compound, symmetry, case, functional, remark, result, expt.
Ga2InLuO6, "R3, #146", -, PBE, -, density ρ 7.413 g/cm^3; average nearest-neighbour interatomic distance 2.055 Å; unit-cell parameter a 5.352 Å; lattice constant c 14.23 Å; mean Lu-site bond distance (CN = 6) 2.216 Å, -
Ta2HfSi3C6, "P3m1, #156", -, PBE, -, density ρ 7.598 g/cm^3; average nearest-neighbour interatomic distance 1.968 Å; unit-cell parameter a 3.273 Å; lattice constant c 16.41 Å; mean Hf-site bond distance (CN = 4) 2.124 Å, -
GaCuCl4, "P2/m, #10", -, PBE+D3(BJ), -, density ρ 3.599 g/cm^3; average nearest-neighbour interatomic distance 2.396 Å; unit-cell parameter a 5.758 Å; b 3.553 Å; lattice constant c 6.203 Å; conventional unit-cell parameter β 90.39 °, -
zinc-blende manganese mononitride, -, "biaxial ε∥ = +2%, (110) plane", PBEsol, -, density ρ 6.135 g/cm^3; average nearest-neighbour interatomic distance 1.818 Å; shortest N–X distance (X in the first shell) 1.818 Å; longest N–X distance (X = first-shell neighbor) 1.833 Å; lattice strain perpendicular to the (110) planes -3.604 %, -
Al8Ni3Ti, "C222, #21", -, PBEsol, -, density ρ 4.088 g/cm^3; average nearest-neighbour interatomic distance 2.487 Å; unit-cell parameter a 5.024 Å; b 8.516 Å; lattice constant c 8.351 Å; mean Ni-site bond distance (CN = 10) 2.517 Å, -
ZrPbNSb, "P3m1, #156", -, PBE, -, density ρ 7.424 g/cm^3; average nearest-neighbour interatomic distance 2.480 Å; unit-cell parameter a 3.505 Å; lattice constant c 9.127 Å; mean radius of the first coordination shell around the antimony site 2.960 Å, -
Ta2ZrC3, "C2/m, #12", -, r²SCAN, -, density ρ 11.57 g/cm^3; average nearest-neighbour interatomic distance 2.248 Å; unit-cell parameter a 5.558 Å; b 9.622 Å; lattice constant c 5.569 Å; conventional unit-cell parameter β 109.5 °, -
Ti2Si, "Fd-3m, #227", -, PBEsol, -, density ρ 4.078 g/cm^3; average nearest-neighbour interatomic distance 2.476 Å; unit-cell parameter a 9.309 Å; mean Si-site bond distance (CN = 6) 2.476 Å, -
SnNb2Ba3O9, "Cmmm, #65", -, PBE, -, density ρ 6.701 g/cm^3; average nearest-neighbour interatomic distance 2.236 Å; unit-cell parameter a 5.866 Å; b 17.58 Å; lattice constant c 4.135 Å; mean Nb-site bond distance (CN = 6) 2.065 Å, -
Heusler SnMnNi2, -, -, PBEsol, -, density ρ 9.129 g/cm^3; average nearest-neighbour interatomic distance 2.581 Å; unit-cell parameter a 5.960 Å; mean Mn-site bond distance (CN = 8) 2.581 Å, a = 6.06 Å (diffraction)
PtIr, "Cmmm, #65", -, r²SCAN, -, density ρ 21.27 g/cm^3; average nearest-neighbour interatomic distance 2.672 Å; unit-cell parameter a 2.672 Å; b 4.765 Å; lattice constant c 4.751 Å; mean Pt-site bond distance (CN = 10) 2.717 Å, -
LaSbFe2O6, "R3, #146", -, PBE, -, density ρ 6.464 g/cm^3; average nearest-neighbour interatomic distance 2.008 Å; unit-cell parameter a 5.520 Å; lattice constant c 13.68 Å; mean Fe-site bond distance (CN = 6) 1.997 Å, -
PbCaO2, P-6m2, -, PBEsol, -, density ρ 7.530 g/cm^3; average nearest-neighbour interatomic distance 2.451 Å; unit-cell parameter a 3.415 Å; lattice constant c 6.097 Å; mean Pb-site bond distance (CN = 6) 2.583 Å, -
In2ClBr, R-3m, -, PBEsol, -, density ρ 4.416 g/cm^3; average nearest-neighbour interatomic distance 3.164 Å; unit-cell parameter a 4.529 Å; lattice constant c 21.91 Å; mean In-site bond distance (CN = 6) 3.190 Å, -
HgNaCl2, "P4/mmm, #123", -, PBE, -, density ρ 4.684 g/cm^3; average nearest-neighbour interatomic distance 2.856 Å; unit-cell parameter a 4.275 Å; lattice constant c 5.712 Å; mean Hg-site bond distance (CN = 6) 2.967 Å, -
Sn2PdAg5, "Pm, #6", -, PBEsol, -, density ρ 10.39 g/cm^3; average nearest-neighbour interatomic distance 2.858 Å; unit-cell parameter a 5.058 Å; b 4.703 Å; lattice constant c 5.935 Å; conventional unit-cell parameter β 90.11 °, -
VZr3S8, "P2/m, #10", -, PBE+D3(BJ), -, density ρ 3.952 g/cm^3; average nearest-neighbour interatomic distance 2.487 Å; unit-cell parameter a 6.129 Å; b 3.538 Å; lattice constant c 11.26 Å; conventional unit-cell parameter β 90.16 °, -
VCrS4, P-6m2, -, rVV10, -, density ρ 3.708 g/cm^3; average nearest-neighbour interatomic distance 2.346 Å; unit-cell parameter a 3.145 Å; lattice constant c 12.08 Å; mean V-site bond distance (CN = 6) 2.362 Å, -
CsCl-type SiRu, "Pm-3m, #221", -, PBE, -, density ρ 8.444 g/cm^3; average nearest-neighbour interatomic distance 2.546 Å; unit-cell parameter a 2.939 Å; mean Si-site bond distance (CN = 8) 2.546 Å, "density = 8.5 g/cm³ (β, B2), a = 2.9 Å (α, CsCl type)"
iron, "Fm-3m, #225", -, r²SCAN, doubtful, density ρ 9.335 g/cm^3; average nearest-neighbour interatomic distance 2.413 Å; unit-cell parameter a 3.412 Å; mean Fe-site bond distance (CN = 12) 2.413 Å, "a = 3.591 Å (γ, fcc, 295 K); Fe (α, Im-3m): density = 7.87 g/cm³"
antifluorite lithium sulfide, -, "biaxial ε∥ = +1.2%, (110) plane", PBE, -, density ρ 1.616 g/cm^3; average nearest-neighbour interatomic distance 2.473 Å; shortest Li–X distance (X in the first shell) 2.473 Å; longest Li–X distance (X = first-shell neighbor) 2.496 Å; lattice strain perpendicular to the (110) planes -0.517 %, unstrained Li2S (Fm-3m): density = 1.66 g/cm³ (given as specific gravity)
ZnNa4Te2Cl2, "I4/mmm, #139", -, PBE, -, density ρ 3.133 g/cm^3; average nearest-neighbour interatomic distance 2.750 Å; unit-cell parameter a 5.678 Å; lattice constant c 15.90 Å; mean Zn-site bond distance (CN = 6) 3.179 Å, -
zinc telluride, "F-43m, #216", "biaxial ε∥ = -1%, (110) plane", PBE, -, density ρ 5.501 g/cm^3; average nearest-neighbour interatomic distance 2.659 Å; shortest Te–X distance (X in the first shell) 2.659 Å; longest Te–X distance (X = first-shell neighbor) 2.670 Å; lattice strain perpendicular to the (110) planes 0.716 %, unstrained ZnTe (F-43m): density = 5.72 g/cm³
2H-barium manganite, "P63/mmc, #194", (0001)-layered antiferromagnetic order, PBE, -, density ρ 5.704 g/cm^3; average nearest-neighbour interatomic distance 2.111 Å, "BaMnO3 (β, hexagonal, P63/mmc): density = 6.11 g/cm³ (X-ray density)"
Al3B5N8, "Imm2, #44", pressurized to 3 GPa, PBE+D3(BJ), -, density ρ 2.986 g/cm^3; average nearest-neighbour interatomic distance 1.575 Å; shortest Al–X distance (X in the first shell) 1.686 Å; longest Al–X distance (X = first-shell neighbor) 1.773 Å; volumetric change -17.83 %, -
FeCo3, "Pm-3m, #221", -, PBE, -, density ρ 8.696 g/cm^3; average nearest-neighbour interatomic distance 2.504 Å; unit-cell parameter a 3.542 Å; mean Co-site bond distance (CN = 12) 2.504 Å, -
W2TeReO12, Pmmm, -, PBEsol, -, density ρ 6.568 g/cm^3; average nearest-neighbour interatomic distance 1.888 Å; unit-cell parameter a 3.802 Å; b 7.608 Å; lattice constant c 7.634 Å; mean Re-site bond distance (CN = 6) 1.880 Å, -
Al4CuNi, "Cmmm, #65", -, PBEsol, -, density ρ 4.133 g/cm^3; average nearest-neighbour interatomic distance 2.459 Å; unit-cell parameter a 5.491 Å; b 8.208 Å; lattice constant c 4.103 Å; mean Ni-site bond distance (CN = 10) 2.516 Å, -
ordered Ga0.25Al0.75Sb, "Pmm2, #25", pressurized to 8 GPa, PBEsol, -, density ρ 6.257 g/cm^3; average nearest-neighbour interatomic distance 2.719 Å; shortest Al–X distance (X in the first shell) 2.718 Å; longest Al–X distance (X = first-shell neighbor) 2.880 Å; volumetric change -24.00 %, -
ordered Ge0.75Sn0.25, "P-6m2, #187", -, PBE, -, density ρ 5.190 g/cm^3; average nearest-neighbour interatomic distance 2.542 Å; unit-cell parameter a 4.225 Å; lattice constant c 13.94 Å; mean Sn-site bond distance (CN = 4) 2.689 Å, -
GeTiO3, P4mm, -, PBEsol, -, density ρ 4.522 g/cm^3; average nearest-neighbour interatomic distance 1.902 Å; unit-cell parameter a 3.716 Å; lattice constant c 4.482 Å; mean Ge-site bond distance (CN = 12) 2.725 Å, -
cubic PbTiO3, Pm-3m, started as Pm-3m, PBEsol, -, density ρ 8.354 g/cm^3; average nearest-neighbour interatomic distance 2.122 Å; unit-cell parameter a 3.920 Å; min. NN distance for Pb 2.772 Å, "a = 3.96 Å (cubic perovskite); PbTiO3 (tetragonal, P4mm): density = 7.999 g/cm³ (single crystal)"